First-principles data

At the HSE06@PBE level, ordered MoS1.5Se0.5 (space group P21/m) (biaxially strained by -1.2% in the (001) plane) shows a calculated minimum direct energy gap of 1.781 eV.
According to HSE06@PBE, CdI2-type MgBr2 (biaxially strained by +1% in the (0001) plane) has a calculated minimum direct energy gap of 5.410 eV. Experimentally, unstrained MgBr2 (P-3m1) has a band gap of 8.2 eV.
According to PBE+D3(BJ), B2PSb (space group P3m1) has a calculated minimum direct energy gap of 1.255 eV.
According to B3LYP, rhombohedral BaTiO3 (under 10 GPa pressure) has a calculated minimum direct energy gap of 4.030 eV. As measured, BaTiO3 (tetragonal, P4mm) at ambient pressure has a smallest direct gap of 3.13 eV (single crystal, 298 K, from k^2 extrapolation, optical absorption edge).
At the PBEsol0 level, Al3As2Bi (space group P3m1) shows a calculated minimum direct energy gap of 1.004 eV.
At the vdW-DF-C09 level, Cs2PbSnIBr5 (space group Pmmm) shows a calculated minimum direct energy gap of 0.714 eV.
According to PBE+D3, ordered In0.25Ga0.75Se (space group P3m1) has a calculated minimum direct energy gap of 0.518 eV.
At the GGA-PBE level, InGaAl2P4 (space group Pm) (+2.25% shear strain between [001] and [100]) shows a calculated minimum direct energy gap of 1.309 eV.
At the GW (G0W0@PBE) level, LiBS2 (space group P3m1) (+2% axial strain in the [0001] direction) shows a calculated minimum direct energy gap of 2.530 eV.
According to GLLB-SC, CaO2 (space group I4/mmm) (with the lattice vectors of SrO2) has a calculated minimum direct energy gap of 5.316 eV.
At the DFT-LDA level, K2SeBr6 (space group Fm-3m) shows a calculated minimum direct energy gap of 1.716 eV.
At the GGA-PBEsol level, LiBaGaP2 (space group I-4m2) shows a calculated minimum direct energy gap of 0.402 eV.
According to GGA-PBEsol, cubic PbTiO3 (space group Pm-3m) has a calculated minimum direct energy gap of 1.561 eV.
At the DFT-LDA level, rock-salt LiCl (space group Fm-3m) (+2% biaxial strain in the (110) plane, other dimensions held) shows a calculated minimum direct energy gap of 6.279 eV. As measured, unstrained LiCl (Fm-3m) has a band gap of 9.5 eV (approximate, exciton absorption not clearly separated, optical absorption).
At the PBE0@PBE level, Ba2InSbSe5 (space group Cmc21) (+0.75% axial strain in the [001] direction) shows a calculated minimum direct energy gap of 2.641 eV.
According to HSE, HfZr2SnS8 (space group C2/m) (with the lattice vectors of HfTi2SnS8) has a calculated minimum direct energy gap of 0.193 eV.
According to HSEsol, a sheet of GeSe has a calculated minimum direct energy gap of 1.348 eV.
At the r²SCAN level, La3LuO6 (space group Pm) shows a calculated minimum direct energy gap of 4.535 eV.
At the GGA-PBEsol level, HfO2 (space group Pca21) (+1% axial strain in the [100] direction) shows a calculated minimum direct energy gap of 4.531 eV. Measurements on unstrained HfO2 (monoclinic, P21/c) find a smallest direct gap of 5.61 eV (powder, 300 K, diffuse reflectance).
At the HSE06@PBE level, an ultrathin sheet of Sn2Ge2Se5S3 shows a calculated minimum direct energy gap of 1.022 eV.
At the DFT-LDA level, SrCaO2 (space group R-3m) (+1.2% uniaxial strain along [0001]) shows a calculated minimum direct energy gap of 3.458 eV.
According to HSE06@PBE, SiGeN2O (space group P21) (biaxially strained by -1% in the (100) plane) has a calculated minimum direct energy gap of 5.541 eV.
According to HSE, WZ InAs has a calculated minimum direct energy gap of 0.245 eV. Measurements on InAs (wurtzite, P63mc) find a band gap of 0.44 eV (nanostructure, 300 K, polarized photocurrent spectroscopy).
At the RPBE level, InGa5N6 (space group P31m) ((10-10) in-plane biaxial strain of +2%, no out-of-plane cell relaxation) shows a calculated minimum direct energy gap of 1.267 eV.
At the rev-vdW-DF2 level, Mo4Se5S3 (space group Cm) (+0.5% uniaxial strain along [010]) shows a calculated minimum direct energy gap of 1.369 eV.
According to HSE06@PBE, PbGeO2 (space group Cm) has a calculated minimum direct energy gap of 2.450 eV.
According to SCAN, B5P3As2 (space group R3m) (biaxially strained by +2% in the (0001) plane) has a calculated minimum direct energy gap of 2.930 eV.
At the GGA-PBEsol level, spinel Si3N4 (biaxially strained by +2.4% in the (001) plane) shows a calculated minimum direct energy gap of 2.835 eV. In the lab, unstrained Si3N4 (γ, spinel, Fd-3m) shows a band gap of 5.05 eV.
At the PBE0@PBE level, YAlInN3 (space group P3m1) shows a calculated minimum direct energy gap of 3.847 eV.
At the DFT-LDA level, ordered WSe0.5Te1.5 (space group P3m1) (under 3 GPa pressure) shows a calculated minimum direct energy gap of 1.099 eV.
At the GGA-PBE level, baddeleyite TiO2 shows a calculated minimum direct energy gap of 2.397 eV. In the lab, TiO2 (anatase, I41/amd) shows a smallest direct gap of 3.5 eV.
According to HSE06@PBE, brucite (MgH2O2) (+6.75% [0001]/[1-100] shear strain) has a calculated minimum direct energy gap of 6.336 eV.